Calculated properties

## monoclinic Cd2UO5 [C2/c]
r2SCAN results
Cd 4d electron count per atom (filled states): 9.9
centroid of the occupied Cd 4d PDOS (E_VBM = 0): -6.43 eV
U 6d electron count per atom (filled states): 1.7
centroid of the occupied U 6d PDOS (E_VBM = 0): -3.21 eV
U 5f electron count per atom (filled states): 2.5
centroid of the occupied U 5f PDOS (E_VBM = 0): -1.72 eV

## tetragonal LaScTiIr2 [I-4m2]
r2SCAN results
resistivity–mean free path product along the worst axis: 27.6 ×10⁻¹⁶ Ω m²

## Ir2HfSi [Cmcm]
r2SCAN results
single-crystal elastic constant C11: 315 GPa
single-crystal elastic constant C12: 219 GPa
single-crystal elastic constant C13: 223 GPa
single-crystal elastic constant C22: 372 GPa
single-crystal elastic constant C23: 124 GPa
single-crystal elastic constant C33: 485 GPa

## trigonal BaSn(PO4)2 [P-3]
r2SCAN results
mean Ba Bader volume: 24.6 Å³
mean Sn Bader volume: 9.4 Å³
mean P Bader volume: 2.8 Å³
mean O Bader volume: 15.6 Å³

## CaCrF6 [Fm-3m]
r2SCAN+U results
average volume per atom: 16.9 A^3/atom
measured: CaCrF6 (R-3): volume 14.54 Å³/atom (diffraction)

## triclinic NaNiCl4 [P-1]
r2SCAN+U+rVV10 shifted to the HSE06 gap results
refractive index at 589 nm for light polarized at 25° to b: 2.46
RI at 589 nm (25° from the c axis): 1.92
refractive index at 589 nm in a direction 37° from the a axis: 1.82

## Y3Ni2Cu4 [C2/m]
r2SCAN results
imaginary part of the dielectric constant due to interband transitions at 3 eV: 10
imaginary part of the dielectric constant due to interband transitions at 5 eV: 4.5

## monoclinic V5C2 [C2/c]
r2SCAN results
mean V Bader volume: 10.4 Å³
mean C Bader volume: 10.9 Å³

## tetragonal Sc9In2Al [P4/mmm]
r2SCAN results
K0: 66 GPa

## orthorhombic Ba2MnPaS5 [Cmc21]
r2SCAN+rVV10 results
energy above hull (E_hull): 22 meV per atom
cohesive energy: 5.37 eV/atom
density: 5.02 g/cm^3
formation energy per atom including spin-orbit coupling: -2.014 eV/atom

## monoclinic RbK2InCl4 [P2/m]
r2SCAN+rVV10 results
electron effective mass m*: 0.75 mₑ

## tetragonal Rh2AuBe3 [P4/mmm]
r2SCAN results
colour parameter L*: 79
colour parameter a*: -3
CIELAB b* (+ yellow, − blue): 2
CIELAB chroma C*: 3

## K2TaPN4 [I-4]
r2SCAN results
ΔEf: -0.96 eV/atom

## trigonal BaAgRhCl6 [P312]
r2SCAN+rVV10 results
splitting of the top two valence bands: 0.01 eV

## tetragonal Ni2AuZn [P4/mmm]
r2SCAN results
total magnetic moment per atom: 0.18 μB/atom

## CaYSe2F [P4/nmm]
r2SCAN results
minimum Ca–F interatomic distance: 2.37 Å
minimum Y–Se interatomic distance: 2.60 Å